## scandium niobium oxide ScNbO<sub>4</sub> (space group Cmmm), +1.5% uniaxial strain along [100], other dimensions held
MACE-MPA-0 (machine-learned potential) results
remark: without LO-TO splitting
top zone-centre optical mode: 721 cm^-1

## Sb<sub>2</sub>Ba<sub>2</sub>CuO<sub>6</sub> (space group I4/mmm)
MACE-MPA-0 (machine-learned potential) results
remark: without LO-TO splitting
top zone-centre optical mode: 692 cm^-1

## SiGe (space group I-4m2)
GFN1-xTB (tight binding) results
remark: without LO-TO splitting
top zone-centre optical mode: 433 cm^-1
experiment: Si0.5Ge0.5 (diamond-type random alloy, Fd-3m): highest zone-centre phonon = 490 cm⁻¹ (film, 300 K, Raman scattering)

## titanium germanide TiGe (space group F-43m)
PBE results
remark: without LO-TO splitting
top zone-centre optical mode: 244 cm^-1

## CaGaSiH (space group P3m1), on the lattice of CaGaGeH
r2SCAN results
remark: without LO-TO splitting
top zone-centre optical mode: 1219 cm^-1

## rock-salt SnTe (space group Fm-3m)
PBEsol results
remark: without LO-TO splitting
top zone-centre optical mode: 38 cm^-1
experiment: zone-centre TO phonon = 3.2 meV, or 25.8 cm⁻¹ (rock salt, 4 K)

## Y-Hg compound YHg (space group Pm-3m)
PET-OMat-S (machine-learned potential) results
remark: without LO-TO splitting
top zone-centre optical mode: 90 cm^-1

## indium gallium antimonide InGaSb<sub>2</sub> (space group P3m1), at 2 GPa
LDA results
remark: without LO-TO splitting
top zone-centre optical mode: 225 cm^-1

## hexagonal WSi2 (space group P6222), -4.5% biaxial strain in the (0001) plane
PBE results
remark: without LO-TO splitting
top zone-centre optical mode: 475 cm^-1
experiment: WSi2 (I4/mmm): highest zone-centre phonon = 450 cm⁻¹ (film, Raman scattering)

## In<sub>10</sub>P<sub>8</sub>SbAs (space group Pm)
GFN1-xTB (tight binding) results
remark: without LO-TO splitting
top zone-centre optical mode: 349 cm^-1

## strontium barium zirconium oxide SrBaZr<sub>2</sub>O<sub>6</sub> (space group I-42m)
rigid-ion Morse (force field) results
remark: without LO-TO splitting
top zone-centre optical mode: 943 cm^-1

## WC-type MoN (space group P-6m2)
r2SCAN results
remark: without LO-TO splitting
top zone-centre optical mode: 496 cm^-1

## NbSe2, sheet
optB88-vdW results
remark: without LO-TO splitting
top zone-centre optical mode: 283 cm^-1

## Ni-Ru compound NiRu (space group P4/mmm), on the lattice of NiCu
revPBE results
remark: without LO-TO splitting
top zone-centre optical mode: 275 cm^-1

## Na2CO3 (space group C2/m), -0.75% biaxial strain in the (001) plane
PBE results
remark: without LO-TO splitting
top zone-centre optical mode: 1411 cm^-1
experiment: Na2CO3 (C2/m): highest zone-centre phonon = 1425 cm⁻¹ (film, 80 K, infrared absorption)

## Au-La compound Au<sub>3</sub>La (space group Fm-3m)
vdW-DF-cx results
remark: without LO-TO splitting
top zone-centre optical mode: 146 cm^-1

## NaCl (space group Fm-3m), on the lattice of NaBr
PBE+D3(BJ) results
remark: without LO-TO splitting
top zone-centre optical mode: 109 cm^-1
experiment: unstrained NaCl (cubic, Fm-3m): zone-centre TO phonon = 164 cm⁻¹

## Li-La-In compound LiLa<sub>3</sub>In<sub>4</sub> (space group I4mm)
SevenNet-0 (machine-learned potential) results
remark: without LO-TO splitting
top zone-centre optical mode: 183 cm^-1

## zirconium tin selenide ZrSnSe<sub>4</sub> (space group P2/m)
PBE+D3(BJ) results
remark: without LO-TO splitting
top zone-centre optical mode: 243 cm^-1

## magnesium niobium oxide MgNb<sub>2</sub>O<sub>6</sub> (space group P4<sub>2</sub>/mnm)
MACE-MPA-0 (machine-learned potential) results
remark: without LO-TO splitting
top zone-centre optical mode: 839 cm^-1
experiment: MgNb2O6 (Pbcn): highest zone-centre phonon = 906.8 cm⁻¹ (powder, doped, Raman)

## L12 NbCo3 (space group Pm-3m), -2% biaxial strain in the (001) plane
PBE results
remark: without LO-TO splitting
top zone-centre optical mode: 270 cm^-1

## SnTe2, sheet
PBE results
remark: without LO-TO splitting
top zone-centre optical mode: 173 cm^-1

## HfTiO4 (space group Pmc21), +0.75% biaxial strain in the (100) plane
PBEsol results
remark: without LO-TO splitting
top zone-centre optical mode: 963 cm^-1

## In<sub>2</sub>AsSb (space group P-4m2)
PET-OMat-S (machine-learned potential) results
remark: without LO-TO splitting
top zone-centre optical mode: 185 cm^-1

## zirconium nitride ZrN (space group P6<sub>3</sub>/mmc), -4.5% biaxial strain in the (0001) plane, other dimensions held
WC results
remark: without LO-TO splitting
top zone-centre optical mode: 696 cm^-1

## Ru-Ni-Cu compound RuNiCu<sub>2</sub> (space group Pmm2)
MACE-MPA-0 (machine-learned potential) results
remark: without LO-TO splitting
top zone-centre optical mode: 221 cm^-1

## cadmium zinc oxide CdZnO<sub>2</sub> (space group P3m1), -0.75% biaxial strain in the (0001) plane
PET-OMAD-S (machine-learned potential) results
remark: without LO-TO splitting
top zone-centre optical mode: 538 cm^-1

## CdHgSeTe (space group R3m)
PBE results
remark: without LO-TO splitting
top zone-centre optical mode: 148 cm^-1

## indium antimonide InSb (space group P6<sub>3</sub>mc), on the lattice of GaSb
BLYP results
remark: without LO-TO splitting
top zone-centre optical mode: 199 cm^-1
experiment: unstrained InSb (F-43m): highest zone-centre phonon = 184.8 cm⁻¹

## InGaAsSb (space group R3m)
PBE results
remark: without LO-TO splitting
top zone-centre optical mode: 228 cm^-1

## hafnium molybdenum oxide HfMoO<sub>5</sub> (space group I4mm)
CHGNet 0.3.0 (machine-learned potential) results
remark: without LO-TO splitting
top zone-centre optical mode: 913 cm^-1

## rutile HfO<sub>2</sub>, -3% biaxial strain in the (001) plane
LDA results
remark: without LO-TO splitting
top zone-centre optical mode: 881 cm^-1
experiment: unstrained HfO2 (P21/c): highest zone-centre phonon = 773 cm⁻¹ (Raman scattering)